Al<sub>3</sub>CuPd<sub>4</sub> (space group No. 123), (110) facet, 10.7 Å slab; SCAN+rVV10; work function Φ: 4.90 eV
vacancy-ordered double perovskite Cs2SnBr6 (space group Fm-3m); GGA-PBEsol (remark: doubtful); static dielectric constant ε<sub>0</sub>: 6.8
α-BO<sub>7</sub>PZn<sub>3</sub>, substitutional Fe impurity at the Zn site (FeZn) (site 1 of 3), substituted fraction x = 1/12; GGA-PBEsol; total spin magnetic moment of the cell: 4 Bohr magnetons; max. atomic spin moment m<sub>s</sub>: 3.391 Bohr magnetons
Mg8SiSn3 (space group Pm-3m), (111) surface, 7.7 Å film; HISS; EA: 2.75 eV
ε-InSe; PBEsol+D3(BJ); calculated energy band gap: 0.30 eV [experiment: band gap = 1.31 eV (4 K, near-band-edge photoluminescence peak)]
LaCuO3 (space group R-3c), Cl substituting for Cu, 1 in 8; WC; density of states within about 0.4 eV of the Fermi energy: 0.185 states/eV per atom
BaSrPd2P2 (space group P-3m1), (11-20) surface, 4.1 Å film; MACE-MPA-0 (machine-learned potential) (remark: doubtful); surface energy per unit area: 0.85 J m-2
cubic Pt<sub>3</sub>Zr; r²SCAN; calculated energy band gap: 0.00 eV
C<sub>3</sub>N<sub>4</sub>Nb<sub>3</sub>Ti<sub>4</sub> (space group No. 107); GGA-PBEsol; E<sub>f</sub>: -1.32 eV/atom
Cd3Zn3S4Se2 (space group P-4m2), neutral Zn vacancy (next to 2 S and 2 Se), 24-atom cell; r²SCAN+D3(BJ)-ATM (remark: doubtful: the moment doesn't fit the electron count, so bands are partly filled on this k-mesh); calculated widest band gap in the vicinity of the Fermi level: 1.448 eV; calculated HOMO-LUMO gap: 0.000 eV
hexagonal OZr, substitutional Rh impurity at the Zr site (RhZr) (6-fold site), substituted fraction x = 1/18; SCAN+rVV10; density of states within about 0.4 eV of the Fermi energy: 0.212 states/eV per atom
sanguite (KCuCl3) (space group P21/c); PBEsol+D3(BJ) (remark: not the ground state); net magnetic moment μ: 0.02 μ_B/atom
full-Heusler Ni<sub>2</sub>SnTi, (110) facet, 6.4 Å slab; HSE; work function Φ: 4.37 eV
Pt5NiCu6 (space group Immm), (001) surface, 11.4 Å film; r²SCAN; net magnetic moment μ: 0.08 μ_B/atom
SrNi4O8 (space group R-3m), Rh substituting for Ni (site 1 of 2), 1 in 8; r²SCAN; density of states within about 0.4 eV of the Fermi energy: 0.414 states/eV per atom; spin polarization near E<sub>F</sub>: 48.35 %; total spin magnetic moment of the cell: 2.806 Bohr magnetons; max. atomic spin moment m<sub>s</sub>: 1.612 Bohr magnetons
LaPdRuSi<sub>2</sub> (space group No. 119), (100) facet, 8.2 Å slab; MGGAC (remark: doubtful); density of states within about 0.2 eV of the Fermi energy: 0.491 states/eV per atom
Ga<sub>4</sub>Mn<sub>2</sub>Y (space group No. 139); HSE; net magnetic moment μ: 0.98 μ_B/atom
Ge<sub>3</sub>Mo<sub>4</sub>Si<sub>5</sub> (space group No. 99), substitutional Ta impurity at the Mo site (TaMo) (site 4 of 4), substituted fraction x = 1/16; HSE; density of states within about 0.4 eV of the Fermi energy: 0.123 states/eV per atom
S<sub>8</sub>Sc<sub>6</sub>Zr (space group No. 225); SCAN+rVV10; density of states within about 0.4 eV of the Fermi energy: 0.515 states/eV per atom
AuCu<sub>4</sub>Zn<sub>4</sub> (space group No. 139); GGA-PBEsol; density of states within about 0.4 eV of the Fermi energy: 0.274 states/eV per atom
C<sub>2</sub>N<sub>4</sub>Si (space group No. 224), substitutional Ge impurity at the N site (GeN), substituted fraction x = 1/16; DSH (remark: doubtful: the run may have ended in a false, metastable or unconverged electronic or spin state); calculated widest band gap in the vicinity of the Fermi level: 2.068 eV; calculated HOMO-LUMO gap: 0.000 eV
Bi<sub>2</sub>Hg<sub>13</sub>Se<sub>9</sub>Te<sub>6</sub> (space group No. 1), distant dopant pair; PET-MAD-S 1.6 (machine-learned potential); energy change ΔE on forming the pair from isolated defects: 0.285 eV
Cu<sub>2</sub>HgS<sub>2</sub>SiTe<sub>2</sub> (space group No. 5), substitutional Ag impurity at the Cu site (AgCu), substituted fraction x = 1/8; r²SCAN; substitutional energy: 0.17 eV
YbIn3 (space group Pm-3m), (111) surface, 13.2 Å film; GGA-PBEsol; work function Φ: 3.85 eV
bcc Li; mBEEF; atomic volume: 19.5 Å^3/atom [experiment: volume = 21.61 Å³/atom (293 K, diffraction)]
Cu<sub>2</sub>InMg (space group No. 194); r²SCAN+D3(BJ)-ATM; E<sub>f</sub>: -0.10 eV/atom
GeSnTe<sub>2</sub> (space group No. 26), nanosheet, 2 monolayers; rVV10 (remark: doubtful: the cells may differ in a second way, such as a distortion that only some of them made, so their differences needn't come from the stated change); cleaving energy: 0.50 J m-2
zinc blende HgS, substitutional Bi impurity at the Hg site (BiHg), substituted fraction x = 1/16; r²SCAN; calculated widest band gap in the vicinity of the Fermi level: 0.459 eV; calculated HOMO-LUMO gap: 0.000 eV [experiment: HgS (F-43m): optical gap = 0.54 eV (film, absorption edge from transmission and reflection)]
Y2RuCo, (110) film, about 7 Å thick, with Fe for the outermost Co; GGA-PBEsol; net magnetic moment μ: 0.47 μ_B/atom
2H-NbSe<sub>2</sub> (space group No. 194), substitutional Cr impurity at the Nb site (CrNb), substituted fraction x = 1/8; GGA-PBEsol (remark: doubtful: the run may have ended in a false, metastable or unconverged electronic or spin state); density of states within about 0.4 eV of the Fermi energy: 0.716 states/eV per atom; total spin magnetic moment of the cell: 0.000 Bohr magnetons; max. atomic spin moment m<sub>s</sub>: 0.000 Bohr magnetons
Cu<sub>2</sub>RbS<sub>4</sub>V (space group No. 40), substitutional Cl impurity at the S site (Cl<sub>S</sub>) (next to 2 Cu and 1 V), substituted fraction x = 1/16; GGA-PBEsol; total spin magnetic moment of the cell: 1 Bohr magnetons; max. atomic spin moment m<sub>s</sub>: 0.774 Bohr magnetons
InSe2 (space group C2/m), sheet, 1 layer; HSE06+D3; calculated energy band gap: 1.44 eV